Simulation summary

At the HSE06 level, Sr2Ca2Bi2Se (I4/mmm) (at 1 GPa) shows a calculated energy band gap of 1.0 eV.
According to HSE06, BaNbP$_2$ (R$\bar{3}$m) has a calculated energy band gap of 0.0 eV.
At the HSE06+D3(BJ) level, C$_3$H$_5$N$_9$ (P$\bar{1}$) (under 3 GPa) shows a calculated energy band gap of 4.3 eV.
According to PBEsol+D3(BJ), enargite-type Cu$_3$PSe$_4$ has a calculated energy band gap of 0.2 eV. When it is measured, the band gap is 1.35 eV (optical band gap).
At the HSE06 level, MgS (P6$_3$mc) shows a calculated energy band gap of 4.5 eV.
At the HSE06 level, Sc$_4$CdCu$_2$Zn (R$\bar{3}$m) (+1.5% (0001) biaxial strain, out-of-plane dimension fixed) shows a calculated energy band gap of 0.0 eV.
According to HSE06, SrZrO$_3$ (Cmcm) has a calculated energy band gap of 5.1 eV.
At the mBEEF level, TiFeRhGe (F$\bar{4}$3m) shows a calculated energy band gap of 0.0 eV.